Computed values

In2GaAlP4 (space group P3m1)
functional: PBE
hole mass (harmonic mean over directions): 0.230 m_e

Fe3GeS4O (space group #187), +2.4% biaxial strain in the (0001) plane
functional: PBE
theoretical band gap: 0.00 eV

CuCr2S2Te2 (space group #8), -2.25% biaxial strain in the (100) plane
functional: LDA
magnetic moment: 0.71 μB/atom

MgCd2HgTe4 (space group Cm), -2.4% uniaxial strain along [001]
functional: WC
volume: 34.2 Å³/atom

iridium monosilicide (IrSi) (space group #221)
functional: LDA
theoretical band gap: 0.00 eV

AgO (space group P42/mmc), -1.6% biaxial strain in the (001) plane
functional: PBEsol
remark: without LO-TO splitting
highest zone-center phonon: 483 cm-1

ordered Hf0.25Zr0.75S0.5Se1.5 (space group #6), +3% uniaxial strain along [010]
functional: SevenNet-0+D3(BJ) (machine-learned potential)
energy relative to the unstrained cell: 5.213 meV/atom
uniaxial stress, positive in tension: 2.313 GPa

tungsten mononitride (WN) (space group #186)
functional: LDA
density of states within about 0.4 eV of the Fermi level: 0.390 states/eV per atom

hafnium silicate (HfSiO4) (space group #46), -1% uniaxial strain along [100]
functional: HSE06@PBE
theoretical smallest direct gap: 6.053 eV

Nb-Ni-Ga compound NbNi2Ga (space group #123)
functional: PET-OMat-S (machine-learned potential)
lowest optical phonon at the zone centre (negative if imaginary): 139.1 cm⁻¹

Ta2CN (space group #187), +2.4% uniaxial strain along [0001]
functional: PBE
volume: 11.4 Å³/atom

B4Si (space group #166)
functional: LDA
volume: 8.9 Å³/atom

ordered Sc0.8Al0.2N (space group #12), -1.5% biaxial strain in the (010) plane
functional: PET-OMAD-S (machine-learned potential)
energy relative to the unstrained cell: 7.330 meV/atom
mean in-plane stress, positive in tension: -7.530 GPa

MgTiGeO5 (space group #38), -1.2% biaxial strain in the (010) plane
functional: SevenNet-l3i5 (machine-learned potential)
volume: 11.3 Å³/atom

NbPt3SSe7 (space group #156)
functional: LDA
volume: 20.1 Å³/atom

Mg3Zn2O5 (space group R-3m)
functional: SevenNet-l3i5+D3(BJ) (machine-learned potential)
lowest optical phonon at the zone centre (negative if imaginary): 97.64 cm⁻¹

LaPd2Sb2 (space group P4/nmm), -1% biaxial strain in the (100) plane
functional: PBEsol
density of states within about 0.2 eV of the Fermi level: 0.351 states/eV per atom
energy relative to the unstrained cell: 1.484 meV/atom
mean in-plane stress, positive in tension: -1.253 GPa

SbBN2 (space group #160)
functional: PBEsol
density of states within about 0.2 eV of the Fermi level: 0.231 states/eV per atom
mean Fermi velocity: 4.960 10⁵ m/s

ordered In0.2Al0.8Sb (space group #160)
functional: PBEsol
formation energy: -0.09 eV/atom

B2 HfCo (space group #221)
functional: LDA
magnetic moment: 0.00 μB/atom

Cu-Co compound CuCo (space group #166), on the lattice of RhCo
functional: PBEsol
mean Fermi velocity: 3.175 10⁵ m/s
spin polarisation near the Fermi level: -69.50 %
largest spin moment on one atom: 1.699 μB

MgGe2SnO5 (space group P3m1)
functional: r²SCAN+rVV10
formation energy: -1.48 eV/atom

scheelite-type yttrium chromate(V), -1% biaxial strain in the (001) plane
functional: SCAN
density of states within about 0.4 eV of the Fermi level: 0.234 states/eV per atom
spin polarisation near the Fermi level: 99.99 %
largest spin moment on one atom: 0.997 μB

hexagonal boron nitride, -1.2% biaxial strain in the (0001) plane
functional: HSE06@PBE
theoretical smallest direct gap: 4.942 eV
experiment: BN (hexagonal layered, P63/mmc): smallest direct gap = 6.36 eV (film, 300 K, photocurrent excitation spectroscopy)